Crystal; Space group; System; Theory; Remark; Result; experiment
MgZn2Te3; P-4m2; +2.25% shear strain between [100] and [001]; HSE06@PBE; -; calculated band gap 2.35 eV; -
boron nitride; F-43m, cubic; -; MACE-MPA-0 (machine-learned potential); -; energy relative to the wurtzite structure -25.37 meV/atom; -
Ba4PdO6; R-3c; +2.4% biaxial strain in the (10-10) plane, other dimensions held; r2SCAN; -; "mean distance to the nearest neighbour 2.331 Å; shortest distance from Ba to its first shell of neighbours 2.652 Å; longest distance from Ba to its first shell of neighbours 3.031 Å"; -
Al6MoO12; R-3; -; LDA; doubtful; mean electron mass 6.09 electron masses; -
HfTi3Ge2Si6; P2; at 12 GPa; LDA; -; density of states within about 0.4 eV of the Fermi level 0.340 states/eV per atom; -
ZrSnS4; Cmmm; -; PBE; without LO-TO splitting; top optical phonon 365 cm⁻¹; -
wurtzite SiGe; -; -; PBEsol; -; energy of formation 0.03 eV per atom; -
fcc lanthanum trihydride; -; uniaxial strain ∥ [110]: +1%, transverse dimensions constant; LDA (VWN); doubtful; density of states within about 0.2 eV of the Fermi level 0.036 states/eV per atom; -
Co-Fe compound Co3Fe; Pm-3m, cubic; -; revPBE; -; "density of states within about 0.2 eV of the Fermi level 1.008 states/eV per atom; spin polarisation near the Fermi level -68.70 %; largest spin moment on one atom 2.602 μB"; -
In2AsSb; P-4m2, tetragonal; -; PBEsol; -; bulk modulus 50 GPa; -
Li2NbOsS6; R-3; at 4 GPa; PBE; -; density of states within about 0.2 eV of the Fermi level 0.678 states/eV per atom; -
Y4Sc3InN8 (yttrium scandium indium nitride); P2/m, monoclinic; -; r2SCAN; doubtful: it includes the strain energy of another functional's geometry; energy of formation -1.79 eV per atom; -
monoclinic KO3Cl; P21/m, monoclinic; +2.25% shear, axes [100] and [010]; r²SCAN+D4; -; calculated band gap 5.93 eV; unstrained KO3Cl (P21/m): band gap = 8.0 eV (reflection and photoemission yield spectra)
Ge5Si11; Pm, monoclinic; (001)-plane biaxial strain: -0.5%; PBE; -; calculated smallest direct gap 0.541 eV; -
LN; C2/m, monoclinic; -; PBEsol; -; shortest distance from Nb to another atom 1.943 Å; -
Sn7Ge (tin germanide); P-43m, cubic; -; r2SCAN; -; density of states within about 0.2 eV of the Fermi level 0.055 states/eV per atom; -
NiFe7B4 (nickel iron boride); Cmm2, orthorhombic; -; PET-OMat-S (machine-learned potential); -; energy of formation -0.29 eV per atom; -
HgZn3S3Se; P3m1, trigonal; -; WC; -; volume 21.9 Å³ per atom; -
Cd2SnSiN4; Pc, monoclinic; +1.5% shear, axes [010] and [001]; MACE-MPA-0 (machine-learned potential); -; "energy relative to the unstrained cell 0.603 meV/atom; shear stress 0.911 GPa"; -
α-gallium orthophosphate; -; -0.5% axial strain in the [11-20] direction; PBE; -; mean transverse strain 0.107 %; -
AgCu3Ni2Sn2; R3m; at 10 GPa; PBE; -; calculated band gap 0.00 eV; -
MgAu4S6 (magnesium gold sulfide); R-3m, rhombohedral; -; LDA; -; density of states within about 0.4 eV of the Fermi level 0.457 states/eV per atom; -
AuBNCl; P3m1, trigonal; -; SevenNet-0 (machine-learned potential); doubtful: it includes the strain energy of another functional's geometry; energy of formation 0.50 eV per atom; -
ZrVF6 (zirconium vanadium fluoride); I4/mmm, tetragonal; -; PBEsol; -; volume 16.5 Å³ per atom; ZrVF6 (Fm-3m): volume = 16.74 Å³/atom (diffraction)